Simulation summary

molybdenum trisulfide in No. 74, +2% biaxial strain in the (001) plane | GFN1-xTB (tight binding) | lowest optical phonon at the zone centre (negative if imaginary): 68.56 cm⁻¹
ordered Mg0.75Zn0.25O in No. 221, +1% biaxial strain in the (001) plane | PBEsol | volume: 10 Å³/atom
Hg6SSe2Te3 in No. 6 | MACE-MPA-0 (machine-learned potential) | bulk modulus: 37 GPa
Sr3Ga2Se6 in No. 139 | r2SCAN | lowest optical phonon at the zone centre (negative if imaginary): 15.06 cm⁻¹
Ra4BiP3H4 in No. 160 | PBEsol | elastic constant C13: 20.50 GPa | elastic constant C33: 35.16 GPa | elastic constant C44: 20.81 GPa | Poisson's ratio (Hill average): 0.280 | longitudinal speed of sound in a polycrystal: 2.848 km/s | transverse speed of sound in a polycrystal: 1.574 km/s
ordered Ba0.25Ca0.75S in No. 65, +1.5% shear strain between [001] and [100] | HSE06+BSE | refractive index at 589 nm with excitons: 2.422
Sr4OSe3 in No. 123 | PBEsol (remark: without LO-TO splitting) | highest zone-center phonon frequency: 302 cm-1
LiLaAg2 in No. 166 | LDA | density of states within about 0.2 eV of the Fermi level: 0.682 states/eV per atom | mean Fermi velocity: 4.382 10⁵ m/s
zircon-type gadolinium arsenate | PBE0 (remark: without LO-TO splitting) | highest zone-center phonon frequency: 895 cm-1; vs experimental value: highest zone-centre phonon = 887 cm⁻¹ (polarised Raman)
BaSrCa2Zn in No. 123 | r2SCAN | resistivity times mean free path, ρλ (along c): 21.17 10⁻¹⁶ Ω m²
KGaPo2 in I4/mcm | PET-MAD-S 1.6 (machine-learned potential) | shear modulus (Hill average): 13.39 GPa | Young's modulus (Hill average): 33.23 GPa | elastic constant C11: 34.81 GPa | elastic constant C12: 14.00 GPa | elastic constant C13: 9.93 GPa | elastic constant C33: 58.43 GPa
L12 Pt3In in No. 221, +0.8% biaxial strain in the (111) plane | PET-OMAD-S (machine-learned potential) | volume: 16 Å³/atom; vs experimental value: unstrained Pt3In (Pm-3m): volume = 15.86 Å³/atom (diffraction)